Calculations on Cd4GeSiO8 (#156) (same cell size and shape as Zn4GeSiO8) with PBEsol yield a computed band-gap energy of 1.7 eV.
Experiment gives SiC (P63mc) a band gap of 3.0 eV (6H, UV-Vis-NIR transmission). With revPBE, we obtain for moissanite-6H (silicon carbide) (initial structure: P63mc, variant 1) a computed band-gap energy of 2.0 eV.
In the lab, AlN (P63mc) shows a band gap of 6.2 eV (adamantine, 300 K). Calculations on aluminum nitride (AlN) with GW (G0W0@LDA) yield a computed band-gap energy of 5.9 eV.
Experimentally, MnGa2Se4 (defective chalcopyrite, I-4) has a band gap of 2.67 eV (single crystal, 0 K, temperature-dependent optical absorption). Calculations on MnGa2Se4 (I-42m) with LDA yield a computed band-gap energy of 0.4 eV.